Computed values

C11b molybdenum digermanide, -1.2% [100] uniaxial strain by HSE -> volume 14.7 A^3/atom; vs lab value: unstrained MoGe2 (Pnma): volume = 15.65 Å³/atom (diffraction)
Ti-Zn-Rh-Ga compound TiZnRhGa in I4̄m2, No. 119 by PET-OMAD-S (machine-learned potential) -> volume 14.1 A^3/atom